Computed values

In the lab, InP (F-43m) shows a highest zone-centre phonon of 304 cm⁻¹ (at room temperature, by Raman scattering, on a single crystal). With PBEsol+D3(BJ), we obtain for WZ InP (remark: without LO-TO splitting) a highest phonon wavenumber at q = 0 (without LO–TO splitting) of 340 cm⁻¹.
Calculations on ZrSn2N4 in Pm with PET-OMat-S (machine-learned potential) yield a ΔEf of -0.31 eV atom⁻¹.
Calculations on ordered In0.2Al0.8N in R-3m (-0.75% biaxial strain in the (0001) plane) with AM05 yield a V/N of 9.1 Å³/atom.
With PBE+U, we obtain for NaCoV2O6 in C2/m a ΔEf of -2.11 eV atom⁻¹.
Calculations on a nanosheet of Bi3SbTe6 (-2.4% biaxial strain in its plane) with r2SCAN meta-GGA yield an electron affinity χ of 3.78 eV.
With MACE-MPA-0 (machine-learned potential), we obtain for RuRh in P-6m2 a ΔE relative to the CuPt-type structure of -41.56 meV/atom.
Calculations on thortveitite-type In2Ge2O7 in C2/m (+2% uniaxial strain along [010]) with rev-vdW-DF2 yield a me* of 0.23 mₑ.
With HSE06@PBE, we obtain for Li8S3O in Pm-3m a calculated direct band gap of 4.060 eV.
With DFT (PBE), we obtain for Ba3ZrTi2O9 in P4/mmm a V/N of 13.9 Å³/atom.
Experimentally, Al2Cu (I4/mcm) has a bulk modulus of 113.4 GPa (4.2 K, ultrasonic pulse-echo). Calculations on fluorite-type Al2Cu in Fm-3m with MACE-MPA-0 (machine-learned potential) yield a B0 of 99 GPa.
As measured, TiO2 (phase not stated) has a band gap of 3.2 eV (bulk). Calculations on TiO2 in Pnma with DFT (PBEsol) yield a calculated band gap of 2.71 eV.
Measurements on GaAs (F-43m) find a band gap of 1.43 eV (zincblende). Calculations on zinc-blende GaAs in F-43m with HSE06 hybrid DFT yield a calculated direct band gap of 1.035 eV.